| compound | space group | system | theory | remark | result | experiment |
|---|---|---|---|---|---|---|
| GaP (gallium phosphide) | R-3m | - | DFT (PBE) | - | Hill-averaged shear modulus G_H 50.01 GPa; Young's modulus (Voigt–Reuss–Hill average) 121.0 GPa; ΔE relative to the ZB phase 129.3 meV/atom; isotropic Poisson ratio (VRH) 0.210; empirically estimated Vickers hardness 7.552 GPa | GaP (F-43m): shear modulus 56.5 GPa, Young's modulus 140 GPa, Poisson's ratio 0.31 (single crystal); GaP (zincblende, F-43m): Knoop hardness 964 kgf/mm² |
| Mo1 Te4 W1 | Pmn2_1 | under biaxial strain of +1% in the (001) plane | PBE+D3(BJ) | doubtful: the cells may differ in a second way, such as a distortion that only some of them made, so their differences needn't come from the stated change | DOS near E_F (about ±0.4 eV) 0.343 states/eV per atom; strain energy 3.083 meV/atom; ⟨σ_∥⟩ (tension positive) 1.550 GPa | - |
| Al1 As1 In1 P1 | R3m | under biaxial strain of -1% in the (0001) plane | GFN1-xTB (tight binding) | - | atomic volume 23.3 A^3/atom | - |
| Ba2 Mo1 O6 Zr1 | Fm-3m | - | DFT-LDA | - | net magnetization 0.00 μB per atom | - |
| delta′-dititanium nitride | - | - | DFT (PBE) | - | DOS near E_F (about ±0.2 eV) 0.409 states/eV per atom | - |
| Cs1 I3 V1 | P6_3/mmc | NM calculation | HSE03 | doubtful: it includes the strain energy of another functional's geometry | total energy referenced to the ferromagnetically initialised calculation 3003 meV per V atom | - |
| C1 Co3 Pb1 | Pm-3m | - | SevenNet-0 (machine-learned potential) | - | lowest zone-center optical phonon frequency (negative if imaginary) 62.09 cm⁻¹ | - |
| As1 Ga1 In1 P1 | Pmm2 | - | DFT (PBEsol) | without LO-TO splitting | highest Γ-point phonon frequency 319 cm⁻¹ | - |
| V3NbC4 | P4/mmm | on the lattice of Ta3NbC4 | DFT (PBEsol) | - | DOS near E_F (about ±0.2 eV) 0.657 states/eV per atom | - |
| Nb3Mo2CN4 | Amm2 | - | SevenNet-0 (machine-learned potential) | - | atomic volume 10.9 A^3/atom | - |
| Nb2CN | R-3m | +1.6% uniaxial strain along [0001] | DFT (PBE) | - | atomic volume 11.2 A^3/atom | - |
| Br1 Cs1 Ge1 I2 | P4/mmm | - | DFT (r2SCAN) | - | elastic constant C33 47.32 GPa; elastic constant C44 11.59 GPa; isotropic Poisson ratio (VRH) 0.244; longitudinal wave velocity of the polycrystalline aggregate 2.951 km s⁻¹; polycrystalline transverse sound velocity 1.716 km s⁻¹; θ_D from the mean sound velocity 166.4 K | - |
| SrRuO3 (SRO) | Imma | at a pressure of 5 GPa | DFT (PBE) | doubtful: the run may have ended in a false, metastable or unconverged electronic or spin state | net magnetization 0.00 μB per atom | SrRuO3 (orthorhombic perovskite, Pnma) at ambient pressure: saturation moment per atom 0.28 μB |
| CsPbI2Br perovskite | P4/mmm | - | GW (G0W0@PBE) | - | calculated band gap 2.04 eV | - |
| H1 Na2 | P-3m1 | - | DFT (PBEsol) | - | heat of formation -0.05 eV per atom | - |
| N3 W4 | I4/mmm | at a pressure of 8 GPa | PET-OMAD-S (machine-learned potential) | - | atomic volume 10.7 A^3/atom | - |
| Nb1 O8 Ru1 W2 | Cmmm | - | DFT (PBE) | - | heat of formation -1.94 eV per atom | - |
| Mo3 Te8 W1 | Imm2 | +2% biaxial strain in (010), no Poisson relaxation | r2SCAN+rVV10 | doubtful: two programs disagree under rev-vdW-DF2 | strain energy 9.628 meV/atom | - |
| WSSe | P3m1 | - | GLLB-SC | - | calculated band gap 1.11 eV | WSSe (P3m1): optical gap 1.9 eV (film, 1 layer, 0 K, photoluminescence) |
| Ba2 Cl1 P1 | R-3m | uniaxial [1-100] strain of +4.5% | GLLB-SC | - | calculated band gap 2.45 eV | - |
| Al (aluminum) | Fm-3m | - | revPBE | - | atomic volume 16.7 A^3/atom | volume 16.41 Å³/atom (diffraction) |
| C6 La1 | Pm-3m | - | PET-MAD-S 1.6 (machine-learned potential) | - | heat of formation 1.65 eV per atom | - |
| Fe1 Lu1 O6 Sr3 | R-3c | - | DFT (r2SCAN) | - | net magnetization 0.00 μB per atom | - |
| Ag4Te3 | R-3m | - | DFT (r2SCAN) | doubtful: it includes the strain energy of another functional's geometry | heat of formation -0.01 eV per atom | - |
| Co1 Fe1 Mn4 O8 | F-43m | - | PBE+U | - | largest on-site spin moment 4.190 Bohr magnetons | - |
| Ca2 F6 Sr1 | I4/mmm | - | DFT-LDA | - | calculated smallest direct gap 7.259 eV | - |
| CaWO4 (calcium tungstate) | I4_1/a | under biaxial strain of -1% in the (001) plane | DFT (PBE) | - | atomic volume 13.4 A^3/atom | unstrained CaWO4 (I41/a): volume 13.02 Å³/atom (298 K, diffraction) |
| Ga1 In1 N2 | P-4m2 | under biaxial strain of +0.5% in the (001) plane | DFT-LDA | without LO-TO splitting | highest Γ-point phonon frequency 621 cm⁻¹ | - |
| monoclinic CuMnO2 | - | uniaxial [010] strain of -1.5% | DFT (PBE) | - | largest on-site spin moment 3.619 Bohr magnetons | unstrained CuMnO2 (C2/m): ordered moment 3.03 μB (for Mn, 4 K, neutron powder diffraction) |
| Ge3 Pt8 Si5 | Pm | under biaxial strain of +0.5% in the (001) plane | DFT (PBEsol) | - | maximum first-shell bond length around germanium 2.954 angstrom; lattice strain Δd/d_0 of the (001) planes -0.518 % | - |
| Al1 Fe1 Pt1 Rh1 | Pmmm | - | optB88-vdW | - | atomic volume 14.2 A^3/atom | - |
| F6 Na1 Rb1 Ti1 | F-43m | - | DFT (PBE) | - | lowest zone-center optical phonon frequency (negative if imaginary) 73.80 cm⁻¹; direction-averaged optical dielectric constant 2.087 | - |